| Compound | Space group | Case | Functional | Remark | Result |
|---|---|---|---|---|---|
| SrNd2Ga2O7 | P42/mnm | (001) surface | r²SCAN | - | surface energy γ 1.11 J/m² |
| AgCdBeAlS4 | I-4, #82 | - | r2SCAN+rVV10 | - | ρ_calc 4.02 g/cm^3; energy relative to competing phases 12 meV/atom; atomization energy per atom 4.00 eV atom⁻¹ |
| BeCN2 | Cmc2_1, #36 | element: Be | r2SCAN, initial state alone | - | average Be 1s binding energy in the initial-state approximation 108.94 eV; range of initial-state Be 1s binding energies across sites 0.00 eV |
| K2HfO3 | P6_3/mcm, #193 | - | r²SCAN | - | magnetic moment per atom 0.00 μ_B/atom |
| Cu2BeSiS4 | I-42m, #121 | - | r²SCAN | - | atomic volume 16.6 A^3/atom |
| Mn2Fe7Si3 | Cmcm | (010) surface | r²SCAN | - | surface energy γ 1.71 J/m² |
| TiAu12 | Im-3, #204 | (1 1 1) facet | r²SCAN | - | electron work function 5.13 eV |
| Fe6GaSb3 | R3m, #160 | - | r²SCAN | - | formation energy 0.06 eV atom⁻¹ |
| K7LiPb8O12 | R3, #146 | - | r²SCAN | - | formation energy -1.40 eV atom⁻¹ |
| Li2GaAlO4 | R-3m, #166 | - | a calculation of effective masses (r2SCAN on HSE06's structure, without spin-orbit coupling) | - | electron DOS mass 0.61 m_e; density of states effective mass of holes mdh 14.35 m_e; average effective mass of holes 2.37 m_e; smallest vertical gap to the next band up among states near the conduction band edge 1.81 eV; m*e along the lightest axis 0.43 m_e; electron effective mass in the heaviest direction 1.43 m_e |
| Na3LiPt4As4S8 | P1 | - | rev-vdW-DF2 | - | ρ_calc 5.43 g/cm^3 |
| GdBi17Te17Se18S | P1 | (11-2) surface | r2SCAN+rVV10 | perhaps lowered by a distortion | surface energy γ 0.33 J/m² |
| BaScGe | I4/mmm, #139 | - | r²SCAN | - | ρ_calc 4.63 g/cm^3; atomization energy per atom 3.98 eV atom⁻¹; total density of states (TDOS) at EF 0.227 per eV per atom |
| Li2PtSi3 | P6_3/mmc, #194 | (20-23) facet | r²SCAN | - | surface energy γ 1.11 J/m² |
| GdZn7Ni12O31F | Cm, #8 | - | r2SCAN+U | - | incompressibility 163 GPa |
| Ba3CrO5 | P4/mmm | - | r²SCAN | - | maximum local magnetic moment 1.65 μB; net magnetization 0.00 T |
| Zr15WO9N16 | R3, #146 | - | r²SCAN | - | ρ_calc 6.11 g/cm^3 |
| TiPt2 | Immm, #71 | - | r²SCAN | - | ρ_calc 15.90 g/cm^3; energy relative to competing phases 43 meV/atom; atomization energy per atom 6.27 eV atom⁻¹; total density of states (TDOS) at EF 0.56 per eV per atom |
| MoIrPt2 | C2/m, #12 | - | r²SCAN | - | atomic volume 14.9 A^3/atom |
| BeRe3N6 | Cmc21 | (113) surface | r²SCAN | - | surface energy γ 1.40 J/m² |
| LaCuZn | Pnma | - | r²SCAN | - | magnetic moment per atom 0.00 μ_B/atom |
| BeHf8Te4 | I-42m | - | r2SCAN+rVV10 | - | ρ_calc 10.52 g/cm^3; atomization energy per atom 5.58 eV atom⁻¹; total density of states (TDOS) at EF 0.30 per eV per atom |
| Pr4O3I4 | Pmm2, #25 | - | HSE | 4f levels left out | calculated VBM–CBM gap 1.25 eV |
| Zn2SnSiAs4 | I-4, #82 | hydrogen interstitial defect (H_i) | r2SCAN+rVV10, against HSE06's band edges | - | donor depth below Ec 0.69 eV; acceptor level above the VBM 0.74 eV; energy separation between the deepest defect level and the nearest band edge 0.69 eV; defect formation energy of interstitial hydrogen in the +1 charge state for EF at the top of the valence band 1.10 eV |
| Te2Se | P63mc | (11-20) surface | r2SCAN+rVV10 | - | surface energy γ 0.29 J/m² |
| Hg3Ti5Br10 | Cm | - | HSE | - | calculated minimum direct energy gap 1.08 eV; calculated band gap including spin-orbit coupling 1.00 eV |
| Ba3AgS2 | Cmcm, #63 | (0 1 0) facet | r2SCAN+rVV10 | - | surface energy γ 0.38 J/m² |
| Sc3Zr6Al2Ge6Te | Pmmn, #59 | - | r2SCAN+rVV10 | - | incompressibility 98 GPa |
| yttrium orthoarsenate | P2_1/c, #14 | carriers: electrons | HSE | - | minimum eigenvalue of the electron effective mass tensor at the HSE06 level 0.45 m_e; largest principal electron effective mass (HSE06) 0.51 m_e; assured electron density-of-states effective mass (HSE06) 0.47 m_e; HSE06 conduction-band complexity factor 1; assured Nv*K* for electrons (HSE06) 1; smallest HSE06-calculated vertical energy difference between the electron band and the next band near the CB edge 0.93 eV |
| NaSr3LaTi5O15 | I-42m, #121 | - | r²SCAN | - | formation energy -3.40 eV atom⁻¹ |
| clinopyroxene CaZnGe2O6 | C2/c, #15 | - | a hybrid's calculation of manganese's light (HSE06 ΔSCF on r2SCAN+U's structure, scaled to measurement) | - | emission energy Eem of Mn²⁺ 1.85 eV |
| BaYB12 | P4/mmm, #123 | - | r2SCAN+rVV10 | - | ρ_calc 4.09 g/cm^3; energy relative to competing phases 0 meV/atom; atomization energy per atom 6.37 eV atom⁻¹; total density of states (TDOS) at EF 0.07 per eV per atom |